First-principles data

## Ge, pressurized to 1.5 GPa
DFT (PBEsol) results
remark: doubtful: the gap is so narrow that the bands may be crossed or inverted
theoretical minimum direct band gap: 0.119 eV

## cubic BN, pressurized to 2 GPa
HSE06 hybrid DFT results
theoretical minimum direct band gap: 10.56 eV
expt.: BN (hexagonal (layered), P63/mmc): smallest direct gap = 6.42 eV (film, 300 K, photocurrent excitation spectroscopy)

## ScInN2 [P3m1, trigonal]
WC results
electron effective mass m*: 0.20 m₀

## KHgAs [P6_3/mmc, hexagonal]
HSE06 hybrid DFT results
theoretical Eg: 0.00 eV
expt.: band gap = 0.14 eV (single crystal, thermal activation fit of resistivity)

## Nb2VCN2 [I4mm, tetragonal]
PET-OMAD-S (machine-learned potential) results
C44: 116.9 GPa
polycrystalline Poisson's ratio ν (Hill average): 0.273
speed of sound (longitudinal, polycrystalline): 8.029 km/s
aggregate shear-wave velocity VS: 4.485 km/s
Debye temperature from elastic constants: 687.2 K

## Y2Si [R-3m, rhombohedral]
DFT (PBEsol) results
theoretical Eg: 0.00 eV

## Cs2SnBr2Cl4 [I4/mmm]
DFT (PBEsol) results
low-frequency dielectric constant: 6.4

## LuCuS2 [P3m1, trigonal]
PET-OMAD-S (machine-learned potential) results
enthalpy of formation: -1.30 eV atom⁻¹

## ilmenite NaNbO3
DFT (PBEsol) results
enthalpy of formation: -2.61 eV atom⁻¹
expt.: NaNbO3 (Pbcm): formation enthalpy = -1315.9 kJ/mol (298 K)

## CdTe, (001) in-plane biaxial strain of +2%
PET-OMAD-S (machine-learned potential) results
atomic volume: 34.7 Å3/atom
expt.: unstrained CdTe (F-43m): volume = 34.01 Å³/atom (diffraction)

## beta-NiAl
DFT (PBE) results
atomic volume: 12.1 Å3/atom
expt.: volume = 11.96 Å³/atom (diffraction)

## NiSi3P4 [I-42m, tetragonal], (001) in-plane biaxial strain of -3%
DFT-LDA results
E(ε) − E(0): 18.67 meV per atom
average in-plane normal stress (+ tensile, − compressive): -6.103 GPa

## CuAu-I GaAlAs2
GFN1-xTB (tight binding) results
bulk modulus K: 62 GPa

## CaZn2Sb2 [P-3m1, trigonal], (0001) in-plane biaxial strain of -0.5%
DFT (PBE) results
electronic density of states near the Fermi level (within about 0.2 eV): 0.033 states/eV per atom

## LaSi2Ge2 [P-3m1, trigonal]
DFT (PBEsol) results
bulk modulus K: 75 GPa

## NbGa2 [P6/mmm, hexagonal]
r2SCAN meta-GGA results
volumetric mass density: 8.079 g/cm^3
nearest-neighbor distance averaged over all atoms: 2.641 Å
lattice parameter a: 4.460 Å
length of lattice vector c: 2.772 Å
average distance from the Ga site to its 3 nearest neighbors: 2.575 Å

## GaP, pressurized to 0.5 GPa
PW91 results
theoretical Eg: 1.62 eV
expt.: GaP (zincblende, F-43m) at ambient pressure: band gap = 2.27 eV (300 K)

## ZnSe, under uniaxial strain of -0.8% in the [001] direction
r2SCAN meta-GGA results
E(ε) − E(0): 0.240 meV per atom
longitudinal stress in uniaxial tension (+) or compression (−): -0.422 GPa

## alpha-Zr, (0001) in-plane biaxial strain of +2%
r2SCAN meta-GGA results
atomic volume: 24.1 Å3/atom
expt.: unstrained Zr (P63/mmc): volume = 23.28 Å³/atom (diffraction)

## WTiC2 [Pmm2]
revPBE results
remark: doubtful: it includes the strain energy of another functional's geometry
enthalpy of formation: -0.11 eV atom⁻¹

## Na2HgO2 [I4/mmm, tetragonal], (001) in-plane biaxial strain of -1.5%
r2SCAN meta-GGA results
E(ε) − E(0): 2.531 meV per atom
average in-plane normal stress (+ tensile, − compressive): -1.754 GPa

## AlB2N2P [I-4m2, tetragonal], (001) in-plane biaxial strain of -1.2%
DFT (PBE) results
electron effective mass m*: 0.35 m₀

## 9R Li
r2SCAN meta-GGA results
remark: doubtful
lattice parameter a: 3.084 Å
nearest-neighbor distance averaged over all atoms: 3.084 Å
shortest Li–X distance (X in the first shell): 3.084 Å
expt.: a = 3.101, c = 22.765 Å (9-layer polytype, polycrystal, 20 K, neutron powder diffraction by Berliner et al.)

## TiMoN2 [P-6m2, hexagonal], fixed HfMoN2 cell
DFT (PBEsol) results
electronic density of states near the Fermi level (within about 0.2 eV): 0.677 states/eV per atom
⟨vF⟩: 2.387 10⁵ m/s
free-carrier plasma energy averaged over all directions: 3.518 eV
intraband plasma energy for polarisation parallel to the basal plane: 3.721 eV
free-carrier plasma energy in the c direction: 3.073 eV
product of resistivity and electron mean free path, averaged over directions: 10.05 10⁻¹⁶ Ω m²